Calculated properties

| Compound | Symmetry | System | Theory | Remark | Result | expt. |
|---|---|---|---|---|---|---|
| RhSn4 | P3121 | +2% biaxial strain in the (11-20) plane, other dimensions held | HSE06 hybrid DFT | - | calculated electronic band gap 0.00 eV | - |
| orthorhombic CuF2 | Cmce | constrained to the AuF2 lattice | rMGGAC | - | maximum local spin moment 0.844 μ_B | CuF2 (P21/c): ordered moment 0.75 μB (for Cu, at 1.9 K, by neutron diffraction, on a powder) |
| monoclinic PtTiTaSe6 | Cm | under 1 GPa pressure | rev-vdW-DF2 | doubtful: this method may have relaxed the cell to another structure than the given one | atomic volume 21.4 A^3/atom | - |
| cubic VBaO3 | - | +3% [111] uniaxial strain | WC | doubtful | magnetization M 0.00 μ_B/atom | - |
| hexagonal Bi2GaZr3Hf3 | P-62m | - | DFT (PBEsol) | - | atomic volume 21.7 A^3/atom | - |
| cubic Pd2ScSb | Fm-3m | - | r2SCAN meta-GGA | - | density of electronic states g(E) within roughly 0.4 eV on either side of the Fermi level 0.316 states/eV per atom | - |
| Sr2FeO3H | Immm | - | r2SCAN+rVV10 | - | magnetization M 0.58 μ_B/atom | - |
| trigonal Mo3VSe7Te | P3m1 | - | optB88-vdW | doubtful: it includes the strain energy of another functional's geometry | formation energy per atom -0.58 eV per atom | - |
| orthorhombic Cu2La2O5 | Pbam | +2.4% equibiaxial strain in (001) | MACE-MPA-0 (machine-learned potential) | - | E_strained − E_unstrained 8.286 meV per atom; average in-plane stress (tensile positive) 4.162 GPa | - |
| cubic Cs2SiF6 | Fm-3m | - | evGW@r2SCAN | - | calculated electronic band gap 12.36 eV | - |
| hexagonal HfV4SiN2 | P-6m2 | - | SevenNet-0 (machine-learned potential) | doubtful: the cell is unstable against strain in DFT | G_VRH 40.73 GPa; modulus of elasticity (Hill average) 113.6 GPa; elastic stiffness c11 226.8 GPa; elastic stiffness c12 143.4 GPa; elastic stiffness c13 157.4 GPa; elastic stiffness c33 247.1 GPa | - |
| orthorhombic Ru4OsCrTi6 | Immm | - | DFT (PBEsol) | - | formation energy per atom -0.63 eV per atom | - |
| Ca6AlGaO2 | Fm-3m | - | PET-OMat-S (machine-learned potential) | - | speed of sound (longitudinal, polycrystalline) 5.940 km s⁻¹; polycrystalline transverse sound velocity 3.534 km s⁻¹; Debye temperature ΘD from the average sound velocity 412.6 K | - |
| CrB-type MoB | - | - | DFT (PBEsol) | - | atomic volume 10.2 A^3/atom | MoB (I41/amd): volume 10.23 Å³/atom (diffraction) |
| LaGeBi2 | P4/mmm | - | HSE06 hybrid DFT | - | calculated electronic band gap 0.00 eV | - |
| orthorhombic CuPd6Nb | Amm2 | +2% equibiaxial strain in (010) | PET-OMAD-S (machine-learned potential) | - | atomic volume 14.8 A^3/atom | - |
| cubic Pb3Ca | Pm-3m | - | DFT-LDA | - | atomic volume 27.5 A^3/atom | volume 29.25 Å³/atom (diffraction) |
| TaOBr2I | C2/m | - | MACE-MPA-0+D3(BJ) (machine-learned potential) | without LO-TO splitting | highest Γ-point phonon frequency 353 cm-1 | - |
| C6Al2Cl10N2S4 | P-1 | at 1.5 GPa | DFT-LDA | - | effective mass of electrons 1.63 m_0 | - |
| monoclinic W2NbS6 | Cm | constrained to the NbW2Se6 lattice | r2SCAN meta-GGA | - | calculated electronic band gap 0.00 eV | - |
| orthorhombic Si2GeSn | Pmm2 | biaxially strained by +4.5% in the (001) plane, cell otherwise fixed | GFN1-xTB (tight binding) | - | lowest zone-center optical phonon frequency (negative if imaginary) 75.60 cm-1 | - |
| RuCo5Cu2 | Immm | +1.5% shear strain between [001] and [100] | PBEsol+DMFT | - | largest long-lived d-shell local moment in the paramagnetic state 0.982 μ_B; largest instantaneous d-shell moment m_inst 1.676 μ_B; quasiparticle mass enhancement 1/Z 2.513 | - |
| SiGe | P-6m2 | - | optB88-vdW | - | Debye temperature ΘD from the average sound velocity 444.6 K | - |
| monoclinic VTa7C4 | Pm | - | SCAN | - | density of electronic states g(E) within roughly 0.4 eV on either side of the Fermi level 0.282 states/eV per atom | - |